Simulation summary

Q: What does Vashishta (force field) give for SiO2 (space group Ima2) (at 16 GPa)?
A: The average volume per atom is 9.9 Å³/atom.
When SiO2 (P3221) at ambient pressure is measured, the volume is 12.56 Å³/atom (298 K, diffraction).

Task: estimate the DFT (LDA) result for Ba2TiSnO6 (space group P4/mmm) (+0.5% biaxial strain in the (001) plane).
Answer: average volume per atom 13.1 Å³/atom

Task: estimate the PET-OMat-S (machine-learned potential) result for IrNiRuSi6 (space group Imm2).
Answer: average volume per atom 14.8 Å³/atom

Q: What does SevenNet-l3i5 (machine-learned potential) give for TaMo3As4 (space group P-6m2)?
A: The average volume per atom is 16.8 Å³/atom.